First-principles data

r²SCAN predicts that Ta8WRe3Au12 (P4/mmm) has a bulk modulus of 211 GPa. r2SCAN+rVV10 gives Sr2GeAs4 (I-42d) a bulk modulus of 43 GPa. GGA-PBEsol gives AgBiTeSe (R3m) a bulk modulus of 64 GPa. r²SCAN gives NiSi3P4 (Pmc21) a bulk modulus of 116 GPa. r²SCAN predicts that TlSrAl3O6 (P-43m) has a bulk modulus of 42 GPa. r²SCAN predicts that CsSc2TaO6 (R-3) has a bulk modulus of 58 GPa. r2SCAN+U predicts that Pt2VO6 (C2/m) has a bulk modulus of 185 GPa. r²SCAN gives Tc3O8 (Cmmm) a bulk modulus of 230 GPa. r2SCAN+U gives lithium chromium oxide (LiCrO2) (Fd-3m) a bulk modulus of 146 GPa. In the lab, LiCrO2 (R-3m) shows a bulk modulus of 161 GPa (powder, 300 K, synchrotron X-ray diffraction in a diamond anvil cell with neon). r2SCAN+D4 gives WMoS4 (Pmma) a bulk modulus of 56 GPa. r²SCAN predicts that BeAl2Ta2O9 (Cc) has a bulk modulus of 191 GPa. GGA-PBEsol gives Hf2Zr3Ir3 (P63/mcm) a bulk modulus of 177 GPa.